DFT results

Ge4SnTe5 (R3m) by r2SCAN+rVV10 -> D_calc 6.20 g/cm³, crystal binding energy relative to isolated atoms 3.31 eV atom⁻¹
K4Pb3O8 (R-3m) by r²SCAN -> total magnetic moment per atom 0.00 Bohr magnetons per atom
Cr3O17Os3Sr5 (Cm) by r²SCAN -> total magnetic moment per atom 0.00 Bohr magnetons per atom
thallium antimony telluride (R-3m) by r²SCAN -> shear modulus 20 GPa, Young's modulus E 50 GPa
BPt2 (Pnnm) by r²SCAN -> shear modulus 63 GPa, Young's modulus E 175 GPa
B2Be6O9 (C2) by r²SCAN -> shear modulus 162 GPa, Young's modulus E 390 GPa
INO2 (P4bm) by r2SCAN+D4 -> D_calc 2.92 g/cm³, formation energy with respect to competing phases 173 meV per atom
Co4MnP (P4/nmm) by r²SCAN -> D_calc 8.14 g/cm³, formation energy with respect to competing phases 139 meV per atom, crystal binding energy relative to isolated atoms 4.44 eV atom⁻¹, total density of states (TDOS) at EF 0.52 per eV per atom
rhenium tetraboride (P6_3/mmc) by GGA-PBE -> total magnetic moment per atom 0.00 Bohr magnetons per atom
GaMn6Nb5Sc (R3m) by r²SCAN -> total magnetic moment per atom 0.01 Bohr magnetons per atom
BaFeLaO6Pb (P2_1) by r2SCAN+U -> theoretical smallest direct band-gap energy Eg,dir 1.57 eV
O12Rb2W3Zn2 (R3) by HSE -> theoretical VBM–CBM gap 5.77 eV
MoP3S2 (R-3m) by r2SCAN+rVV10 -> volume per atom 20.0 Å³/atom
BOsW2 (Pnma) by r²SCAN -> total magnetic moment per atom 0.00 Bohr magnetons per atom
Al2MnNi (I4/mmm) by r²SCAN -> volume per atom 12.7 Å³/atom
As6Ir7Zr4 (Im-3m) by GGA-PBE -> E_form -0.53 eV atom⁻¹
F6MnPtRb2 (I4/mmm) by r2SCAN+U -> E_form -2.47 eV atom⁻¹
Au3CuMn5 (C2) by r²SCAN -> D_calc 11.20 g/cm³, formation energy with respect to competing phases 42 meV per atom, crystal binding energy relative to isolated atoms 3.63 eV atom⁻¹, total density of states (TDOS) at EF 0.28 per eV per atom
Rb2TlAuS2 (C2/c) by HSE -> theoretical VBM–CBM gap 2.54 eV
Al6Dy2PtSi4 (R-3m) by GGA-PBE -> volume per atom 19.6 Å³/atom [observed: volume = 19.37 Å³/atom (293 K, diffraction)]
Mg5Pt6ScSn3 (P31m) by GGA-PBE -> D_calc 9.62 g/cm³, formation energy with respect to competing phases -13 meV per atom, crystal binding energy relative to isolated atoms 4.40 eV atom⁻¹, total density of states (TDOS) at EF 0.43 per eV per atom
Be2PtS3 (P4_2/mmc) by r²SCAN -> theoretical VBM–CBM gap 1.58 eV
Co6H (R-3m) by r²SCAN -> volume per atom 9.5 Å³/atom
MnNi3P (P4/nmm) by r2SCAN+rVV10 -> volume per atom 11.4 Å³/atom